Calculated properties

Within r²SCAN+rVV10, antimony substituting for sulfur (next to 3 Cd and 1 Mg) in monoclinic HgCd$_{3}$Mg$_{2}$S$_{6}$ in Cm, #8 (substituted fraction x = 1/18) is found to have a calculated largest gap near E$_{F}$ of 0.674 eV and a calculated energy of the lowest unoccupied state relative to the highest occupied state of 0.000 eV.

Within MGGAC, rhombohedral AgNCO in R$\bar{3}$, #148 is found to have a calculated largest gap near E$_{F}$ of 3.501 eV and a calculated energy of the lowest unoccupied state relative to the highest occupied state of 3.501 eV.

A neutral vacancy on the sulfur sublattice in rhombohedral Sn$_{3}$TiS$_{6}$Se$_{2}$ in R$\bar{3}$m, #166 (24 atoms per supercell) was studied in PBE0, where its calculated largest gap near E$_{F}$ equals 1.111 eV and its calculated energy of the lowest unoccupied state relative to the highest occupied state equals 1.111 eV.

B substituting for Al (site 2 of 4) in In3GaAl4As8 in Pm (6.25% B) was studied in DD-r²SCANH, where its calculated largest gap near E$_{F}$ equals 1.624 eV and its calculated energy of the lowest unoccupied state relative to the highest occupied state equals 1.624 eV.

Arsenic substituting for tin in columbite-type tin dioxide (substituted fraction x = 1/8) was studied in HSE06 hybrid DFT, where its calculated largest gap near E$_{F}$ equals 2.231 eV and its calculated energy of the lowest unoccupied state relative to the highest occupied state equals 0.000 eV. In experiments on SnO2 (Pbcn), the band gap is 3.74 eV (film, optical transmission).

Within r2SCAN meta-GGA, a neutral vacancy on the sodium sublattice in hexagonal AlCa$_{3}$Na$_{3}$Sb$_{4}$ in P6$_{3}$mc, #186 (44 atoms per supercell) is found to have a calculated largest gap near E$_{F}$ of 0.774 eV and a calculated energy of the lowest unoccupied state relative to the highest occupied state of 0.000 eV.

A neutral O interstitial in RbHgTlCl6 in P312 (27-atom cell) was studied in HSE06 hybrid DFT, where its calculated largest gap near E$_{F}$ equals 2.911 eV and its calculated energy of the lowest unoccupied state relative to the highest occupied state equals 2.911 eV.

SnP2O6F2 in P-3 was studied in r²SCAN+D3(BJ), where its calculated largest gap near E$_{F}$ equals 5.439 eV and its calculated energy of the lowest unoccupied state relative to the highest occupied state equals 5.439 eV.